First-principles data

crystal & space group & functional & result & experiment \\
\hline
Na₃Li₂IO₆ & C2/m, #12 & r²SCAN & electron effective mass along an axis tilted 18 degrees from [101] 0.50 m0; electron effective mass along [010] 0.54 m0; electron effective mass along an axis tilted 14 degrees from [101̄] 0.67 m0 & - \\
CsIn2Br3 & Pmc21 & r2SCAN+rVV10 & effective electron mass in the c direction 0.36 m0; electron effective mass along a 0.43 m0; electron effective mass along [010] 1.7 m0 & - \\
BaCu₂P₂S₆ & P1̄, #2 & r²SCAN & electron effective mass along an axis tilted 15 degrees from [11̄1] 0.56 m0; electron effective mass along an axis tilted 16 degrees from [111̄] 1.1 m0; electron effective mass along an axis tilted 23 degrees from [11̄0] 1.3 m0 & - \\
Ag2S & Ama2 & r²SCAN & electron effective mass along [010] 0.43 m0; electron effective mass along a 0.47 m0; effective electron mass in the c direction 0.47 m0 & Ag2S (P21/c): electron mass = 0.2 m_e (300 K), electron mass = 0.45 m_e \\
C₃H₅N₃O₈ & Cmc2₁, #36 & r2SCAN+rVV10 & effective electron mass in the c direction 4.5 m0; electron effective mass along a 34 m0; electron effective mass along [010] 45 m0 & - \\
RbKZnSn & P21/m & r²SCAN & electron effective mass along [010] 0.60 m0; electron effective mass along an axis tilted 9 degrees from [101̄] 0.82 m0; electron effective mass along an axis tilted 14 degrees from [101] 1.7 m0 & - \\
K₂FePu₃O₁₂ & C2/m, #12 & r²SCAN & electron mass 19° off the ab-plane normal 3.9 m0; electron effective mass along [010] 6.3 m0; electron effective mass in a direction tilted 19 degrees from the a axis 15 m0 & - \\
MgH₂Cl₂ & C2/m, #12 & r2SCAN+rVV10 & electron effective mass at 2° from the c axis 0.90 m0; effective mass of electrons in the plane perpendicular to that direction 0.39 m0 & - \\
NaCaTaO4 & Cmcm & r²SCAN & electron effective mass along [010] 0.54 m0; effective electron mass in the c direction 0.54 m0; electron effective mass along a 0.56 m0 & - \\
Cr₂Si₂O₇ & C2/m, #12 & r2SCAN+U & electron mass 22° off the ab-plane normal 1.9 m0; electron effective mass along [010] 2.2 m0; electron effective mass along an axis tilted 11 degrees from [101̄] 23 m0 & - \\
S₂BrCl & P1, #1 & r2SCAN+rVV10 & electron effective mass in a direction tilted 15 degrees from the a axis 0.92 m0; electron mass 15° off the ab-plane normal 2.5 m0 & - \\
AgSbSe₂F₆ & C2/c, #15 & r²SCAN & electron effective mass at 2° from the c axis 1.0 m0; m_n* at 2° to the bc-plane normal 2.8 m0; electron effective mass along [010] 3.3 m0 & - \\
Tl₃PrY₂Se₆ & C2/m, #12 & r2SCAN+rVV10 & electron effective mass along a 0.52 m0; electron effective mass along [010] 0.61 m0; m_e* (⊥ ab) 5.5 m0 & - \\
Pb2HgO2I2 & C2/m & r2SCAN+rVV10 & electron effective mass along [010] 0.43 m0; effective mass of electrons normal to the (100) plane 0.45 m0; effective electron mass in the c direction 0.60 m0 & - \\
Sr6CaMn4O13 & P21 & r2SCAN+U & electron effective mass at 14° from the c axis 7.6 m0; m_n* at 14° to the bc-plane normal 44 m0 & - \\
RbCaTiCl₆ & C2/c, #15 & r2SCAN+U+rVV10 & m_n* at 2° to the bc-plane normal 16 m0; electron effective mass along [010] 42 m0 & - \\